According to DFT (PBE), GeSi2O6 [C2] has a calculated smallest direct gap of 4.820 eV.

According to hybrid DFT (HSE06), O6Si2Sn [C222] has a calculated smallest direct gap of 5.005 eV.

According to DFT (PBE), CaClF [P6_3/mmc] (+0.75% [1-100] uniaxial strain) has a calculated smallest direct gap of 5.544 eV.

According to PBE0@PBE, K3NbO8 (potassium niobium oxide) [I-42m] has a calculated smallest direct gap of 6.037 eV.

According to PBE0@PBE, alpha-CdO4S has a calculated smallest direct gap of 5.899 eV.

According to HSE06@PBE, antifluorite Na2Te (+2.4% [111] uniaxial strain) has a calculated smallest direct gap of 2.647 eV.

According to vdW-DF, fergusonite NbO4Y [C2/c] (under uniaxial strain of +2.25% in the [001] direction, other dimensions fixed) has a calculated smallest direct gap of 3.634 eV. As measured, unstrained NbO4Y (monoclinic fergusonite, C2/c) has a band gap of 4.55 eV (powder, UV-vis diffuse reflectance).

At the HSE06@PBE level, cubic CsF3Pb [Pm-3m] ((001) plane strained biaxially by +1.5%, remaining dimensions unchanged) shows a calculated smallest direct gap of 3.786 eV.